Calculated properties

Ir<sub>4</sub>Ru<sub>5</sub>Ni (P4/mmm) by PBEsol -> DOS near E<sub>F</sub> (about ±0.2 eV) 1.073 states/eV per atom
B19 TiPt (Pmma) by PBEsol -> DOS near E<sub>F</sub> (about ±0.2 eV) 0.987 states/eV per atom, mean magnitude of the group velocity on the Fermi surface 3.420 10⁵ m/s
La<sub>4</sub>PtSe<sub>3</sub> (Cmmm), uniaxial strain ∥ [010]: -1% by r2SCAN -> DOS near E<sub>F</sub> (about ±0.2 eV) 0.704 states/eV per atom, strain-induced change in total energy 0.977 meV/atom, σ<sub>uniaxial</sub> (tensile > 0) -1.057 GPa
Na<sub>2</sub>LiNiH<sub>6</sub> (Fm-3m), at 3 gigapascals by AM05 -> DOS near E<sub>F</sub> (about ±0.2 eV) 0.252 states/eV per atom
CoPd (Pmma), ε<sub>biax</sub> = +3% in the (001) plane by PBEsol+SOC -> DOS near E<sub>F</sub> (about ±0.2 eV) 1.220 states/eV per atom, highest spin magnetic moment among all atomic sites 1.931 μB, max. abs. orbital moment on a single atom 0.098 μB [experiment: unstrained Co0.5Pd0.5 (alloy, Fm-3m): ordered moment 1.97 μB (for Co, magnetic diffuse neutron scattering)]
NbAl<sub>6</sub> (C2/m), uniaxial strain ∥ [001]: +0.8% by PBEsol -> DOS near E<sub>F</sub> (about ±0.2 eV) 0.482 states/eV per atom, strain-induced change in total energy 0.524 meV/atom, σ<sub>uniaxial</sub> (tensile > 0) 1.364 GPa
Mg<sub>2</sub>N (R-3m) by r2SCAN -> DOS near E<sub>F</sub> (about ±0.2 eV) 0.246 states/eV per atom, mean magnitude of the group velocity on the Fermi surface 6.221 10⁵ m/s
HfTiCSi (Pm), under biaxial strain of +3% in the (100) plane, other dimensions fixed by r2SCAN -> DOS near E<sub>F</sub> (about ±0.2 eV) 0.389 states/eV per atom, strain-induced change in total energy 28.06 meV/atom, mean in-plane normal stress in the tension-positive convention 9.883 GPa
molybdenum trichloride (Pm-3m), at 1.5 gigapascals by WC -> DOS near E<sub>F</sub> (about ±0.2 eV) 1.175 states/eV per atom, mean magnitude of the group velocity on the Fermi surface 3.953 10⁵ m/s
CdAuSb (P63mc), on the lattice of MgAuSb by OFR2 -> DOS near E<sub>F</sub> (about ±0.2 eV) 0.322 states/eV per atom
Nb<sub>2</sub>In (Cmcm) by rMS-RPBEl -> DOS near E<sub>F</sub> (about ±0.2 eV) 0.611 states/eV per atom
BaNbP<sub>2</sub> (R-3m) by r²SCAN+SOC -> DOS near E<sub>F</sub> (about ±0.2 eV) 0.613 states/eV per atom, mean magnitude of the group velocity on the Fermi surface 3.721 10⁵ m/s
CrFeIr<sub>2</sub> (Pmmm), ε<sub>biax</sub> = +1% in the (001) plane by LDA -> DOS near E<sub>F</sub> (about ±0.2 eV) 1.116 states/eV per atom, mean magnitude of the group velocity on the Fermi surface 3.383 10⁵ m/s, electron spin polarization in an energy window around E<sub>F</sub> 3.43 %, highest spin magnetic moment among all atomic sites 1.759 μB, MAE (positive for easy axis) -0.185 meV/atom, uniaxial magnetocrystalline anisotropy constant K<sub>u</sub> (positive for easy axis) -2.380 MJ/m³
PtAu<sub>4</sub>Mg<sub>4</sub> (I4/mmm), lattice parameters set to PtAu<sub>4</sub>Ag<sub>4</sub> values by vdW-DF3-opt2 -> DOS near E<sub>F</sub> (about ±0.2 eV) 0.377 states/eV per atom
MnFeZn<sub>4</sub> (Immm), +2.25% shear deformation between [100] and [001] by HSE06 -> DOS near E<sub>F</sub> (about ±0.2 eV) 0.224 states/eV per atom, electron spin polarization in an energy window around E<sub>F</sub> -28.48 %, highest spin magnetic moment among all atomic sites 4.022 μB
Hf<sub>4</sub>Mo (R-3m) by LDA -> DOS near E<sub>F</sub> (about ±0.2 eV) 0.884 states/eV per atom